Calculations on Al1 Ni5 (space group Pmmn) with PBEsol yield a near-Fermi-level density of states (DOS, window half-width ≈ 0.4 eV) of 1.347 states/eV per atom, a spin polarization near the Fermi level of -23.13 %, a GH of 93.36 GPa, a Hill-averaged Young's modulus of 244.3 GPa, a maximum spin magnetic moment on a single atom of 0.264 μ_B and a Poisson's ratio νH in the Hill approximation of 0.309.

Calculations on Cu2 Nb1 (space group Fd-3m) with LDA (remark: doubtful) yield an atomic volume of 13.1 A^3/atom.

With PET-MAD-S 1.6 (machine-learned potential), we obtain for A15 Nb3Sn (remark: doubtful: the cell is unstable against strain in DFT) a GH of 53.49 GPa, a Hill-averaged Young's modulus of 141.9 GPa, an elastic modulus C11 of 221.5 GPa, an elastic modulus C12 of 94.16 GPa, an elastic modulus C44 of 47.61 GPa and a Poisson's ratio νH in the Hill approximation of 0.327. Experimentally, it has a Young's modulus of 130 GPa (A15, polycrystal, 300 K, reacted layer, about 1-2 at.% Cu, slightly Sn-poor, vibrating reed), a C11 of 253.8 GPa (single crystal, 300 K, ultrasonic velocity), a C12 of 112.4 GPa (single crystal, 300 K, 24.5 at.% Sn, ultrasonic) and a C44 of 39.6 GPa (single crystal, 300 K, 24.5 at.% Sn, ultrasonic).

Calculations on Ge5 Se8 Sn3 (space group P1) with r²SCAN+rVV10 yield a conduction-band effective mass of 0.23 m_0.

With r²SCAN+rVV10, we obtain for Cu2 Ni1 Ta1 Ti1 (space group P4/nmm) (-1.2% biaxial strain parallel to (110)) a calculated band-gap energy of 0.00 eV.

Calculations on Ba2 Cu1 O6 W1 (space group I4/mmm) with r²SCAN yield a calculated band-gap energy of 0.55 eV.

Calculations on Ba2 Lu2 O5 (space group C2/m) with vdW-DF2 yield a directionally averaged hole effective mass (harmonic mean) of 1.579 m_0.

Calculations on BaSi2 (space group P4332) (at 1.5 GPa) with HSE06 yield an atomic volume of 24.6 A^3/atom. In the lab, BaSi2 (P-3m1) at ambient pressure shows a volume of 25.20 Å³/atom (diffraction).